Computed values

Q: What does PBEsol give for Mo?
A: The B_0 is 280 GPa.
Measurements on it find a bulk modulus of 260.7 GPa (ultrasonic interferometry).